DFT results

ordered Mg0.25Cd0.25Zn0.5O (#160), (11-20) biaxial strain, ε = +2.25% / SCAN / calculated direct band gap: 0.783 eV
ordered AlP0.5As0.5 (#115), same cell size and shape as Ga2PAs / PET-OMAD-S (machine-learned potential) / lowest q = 0 optical phonon frequency ν_opt (minus sign if imaginary): 77.90 cm^-1
BiCu4As3S4 (#6), (001) biaxial strain, ε = -0.8% / DFT (PBEsol) / distance from arsenic to the furthest atom in its first coordination sphere: 2.530 Å / εzz (z normal to the (001) plane): 0.772 %
ideal β-cristobalite silica, uniaxial strain ε = +2.4% along [111] / non-SCC DFTB (tight binding) (remark: without LO-TO splitting) / ω_max(Γ): 1264 cm^-1; vs lab value: unstrained SiO2 (P42/mnm): highest zone-centre phonon = 966.2 cm⁻¹ (Raman)
antifluorite rubidium sulfide, under an applied pressure of 3 GPa / DFT (PBEsol) / static dielectric constant ε0: 5.4
NiPt2Fe (#123), under an applied pressure of 3 GPa / DFT (PBE) / total magnetic moment per atom: 1.18 μB/atom
Sn3MgO4 (#8), uniaxial strain ε = +1.2% along [001] / SevenNet-l3i5+D3(BJ) (machine-learned potential) (remark: doubtful: it relaxed to a cell whose proportions differ from the given one's by over 8%) / cell volume per atom: 15.6 A^3/atom
ordered PtNiGe0.5Si1.5 (#6), uniaxial strain ε = +0.5% along [010] / DFT (PBEsol) / lattice parameter a: 5.375 Å / unit cell dimension b: 3.492 Å / lattice parameter c: 5.834 Å / calculated density: 10.07 g cm⁻³ / average distance from each atom to its closest neighbor: 2.327 Å / shortest Ge nearest-neighbour distance: 2.347 Å
hexagonal gallium(II) sulfide, under biaxial strain of +2% in the (0001) plane, other dimensions fixed / r2SCAN+D3(BJ) / calculated direct band gap: 1.636 eV; vs lab value: unstrained GaS (P63/mmc): smallest direct gap = 2.79 eV (powder, diffuse reflectance)
SnMgSTe (#123), under an applied pressure of 1.5 GPa / DFT (PBE) / calculated Eg: 0.00 eV
VOS (#31) / RPBE / density of states within about 0.2 eV of the Fermi energy: 0.461 states/eV per atom / spin polarization P close to the Fermi level: 46.57 % / max. atomic spin moment ms: 0.910 Bohr magnetons
ordered Ta0.5Nb0.5N (#5), uniaxial strain ε = -2.4% along [100] / DFT (PBE) / calculated Eg: 0.40 eV
antimony oxysulfide, freestanding sheet, in-plane uniaxial ε = +1.2%, ⊥ shortest lattice translation / HSE06 hybrid DFT / calculated Eg: 2.76 eV
Cd7S6Se (#160), under biaxial strain of -1.5% in the (0001) plane, other dimensions fixed / DFT (PBE) / mh* (harmonic average over directions): 0.372 m0 / energy difference ΔE with respect to the unstrained lattice: 5.461 meV atom⁻¹ / mean in-plane normal stress in the tension-positive convention: -1.935 GPa
InCo2La4Ge4 (#12) / DFT (PBE) / cell volume per atom: 22.9 A^3/atom
Ge4SSeTe2 (Pm), +2.25% shear strain between [100] and [010] / rev-vdW-DF2 / average distance from each atom to its closest neighbor: 2.624 Å / shortest Ge nearest-neighbour distance: 2.418 Å / distance from germanium to the furthest atom in its first coordination sphere: 2.783 Å
Sn5Cd3O8 (#42) / vdW-DF-C09 / ΔHf: -1.19 eV atom⁻¹
Co9Pd5 (P3m1) / DFT (PBE) / density of states within about 0.4 eV of the Fermi energy: 1.031 states/eV per atom / spin polarization P close to the Fermi level: -64.71 % / max. atomic spin moment ms: 1.967 Bohr magnetons
ScSbTe3 (#156) / PBE+D3(BJ) / CBM effective mass: 1.56 m0
zirconium molybdate (#15) / HSE06@PBE / calculated direct band gap: 4.678 eV
Zr2WVO8 (Cmmm) / r2SCAN+rVV10 / total magnetic moment per atom: 0.25 μB/atom
Co5B3O9F (#8) / PBE+U / cell volume per atom: 10.2 A^3/atom
RuZrSr2O6 (#87) / DFT-LDA / spin polarization P close to the Fermi level: -67.19 % / max. atomic spin moment ms: 1.006 Bohr magnetons
Sn3SSe5 (#156) / rev-vdW-DF2 / CBM effective mass: 0.27 m0
In2AlGaS6 (P-6m2) / DFT (PBEsol) / mh* (harmonic average over directions): 0.811 m0
CdZnS2 (P3m1) / PBEsol+D3(BJ) / calculated Eg: 1.58 eV
TiY3O6 (#189), (0001) biaxial strain, ε = +1% / MACE-MPA-0 (machine-learned potential) / energy difference ΔE with respect to the unstrained lattice: 1.321 meV atom⁻¹ / mean in-plane normal stress in the tension-positive convention: 1.194 GPa
Zn2AuCuGe2 (#160), uniaxial strain ε = -2% along [0001] / DFT (PBEsol) / density of states within about 0.2 eV of the Fermi energy: 0.303 states/eV per atom / energy difference ΔE with respect to the unstrained lattice: 1.843 meV atom⁻¹ / σ (uniaxial, tension positive): -1.635 GPa
full-Heusler AlFe2Nb (#225), under biaxial strain of +1.5% in the (001) plane, other dimensions fixed / DFT (PBEsol) / energy difference ΔE with respect to the unstrained lattice: 8.647 meV atom⁻¹ / mean in-plane normal stress in the tension-positive convention: 7.683 GPa
2H-CuInO2 (P63/mmc) / revPBE+D3(BJ) / calculated direct band gap: 0.689 eV
nickel aluminate (#227), uniaxial strain ε = +1.5% along [110] / rigid-ion Morse (force field) / energy difference ΔE with respect to the unstrained lattice: 1.450 meV atom⁻¹ / σ (uniaxial, tension positive): 3.278 GPa
Al2PtTi (#225), ε = +1% along [110], all other strain components zero / CHGNet 0.3.0 (machine-learned potential) / energy difference ΔE with respect to the unstrained lattice: 0.979 meV atom⁻¹ / σ (uniaxial, tension positive): 1.999 GPa